Sr2SiTe2S2 (space group P21/m); r2SCAN+rVV10; volume: 28 Å³/atom
MnSrF$_5$ (space group C2/c, monoclinic); r2SCAN+U; volume: 16 Å³/atom
Sr6Ni5O15 (space group R32); r2SCAN+U; volume: 12 Å³/atom
USi$_3$ (space group Pm$\bar{3}$m, cubic); r2SCAN; volume: 16 Å³/atom; vs experimental value: volume = 16.44 Å³/atom (diffraction)
TiNaCsO$_3$ (space group Cmcm, orthorhombic); r2SCAN; volume: 16 Å³/atom
SrGeO$_4$H$_2$ (space group I$\bar{4}$2d, tetragonal); r2SCAN; volume: 11 Å³/atom
TlCsO$_2$ (space group R$\bar{3}$m, rhombohedral); r2SCAN; volume: 18 Å³/atom
PdSnF6 (space group R-3); r2SCAN; volume: 14 Å³/atom
CuPrSe$_2$ (space group P2$_1$/c, monoclinic); r2SCAN; volume: 23 Å³/atom; vs experimental value: volume = 22.32 Å³/atom (diffraction)
CuLi$_6$B$_4$O$_{10}$ (space group P$\bar{1}$, triclinic); r2SCAN; volume: 9 Å³/atom; vs experimental value: CuLi6B4O10 (P1): volume = 9.40 Å³/atom (153 K, diffraction)
Ni$_3$Cs$_2$Se$_4$ (space group Fmmm, orthorhombic); r2SCAN+rVV10; volume: 26 Å³/atom
IrBa$_2$O$_3$ (space group Immm, orthorhombic); r2SCAN; volume: 17 Å³/atom
TiNb3O6 (space group R-3); r2SCAN+U; volume: 13 Å³/atom
ZrHfO$_4$ (space group I4$_1$/a, tetragonal); r2SCAN; volume: 11 Å³/atom
Zr$_2$La$_2$O$_7$ (space group C2/m, monoclinic); r2SCAN; volume: 18 Å³/atom; vs experimental value: Zr2La2O7 (Fd-3m): volume = 14.26 Å³/atom (diffraction)
K4V2O7 (space group C2/m); r2SCAN; volume: 17 Å³/atom
NbInO$_3$ (space group R$\bar{3}$, rhombohedral); r2SCAN+rVV10; volume: 17 Å³/atom
LiZn(CO3)(OH) (space group Pmn21); r2SCAN; volume: 10 Å³/atom
Na$_4$P$_2$S$_6$ (space group C2/m, monoclinic); r2SCAN; volume: 23 Å³/atom
Ruddlesden–Popper Ru$_2$Sr$_3$O$_7$ (space group Ccce, orthorhombic); r2SCAN; volume: 13 Å³/atom; vs experimental value: Ru2Sr3O7 (I4/mmm): volume = 12.96 Å³/atom (diffraction)
AuBaSeF (space group Cmme, orthorhombic); r2SCAN; volume: 24 Å³/atom
LiSbF$_4$ (space group P2$_1$3, cubic); r2SCAN; volume: 13 Å³/atom
TbKGeS$_4$ (space group P2$_1$, monoclinic); r2SCAN+rVV10; volume: 25 Å³/atom; vs experimental value: volume = 25.19 Å³/atom (298 K, diffraction)
MnP$_4$O$_{11}$ (space group P2$_1$/c, monoclinic); r2SCAN+U; volume: 14 Å³/atom; vs experimental value: volume = 13.73 Å³/atom (diffraction)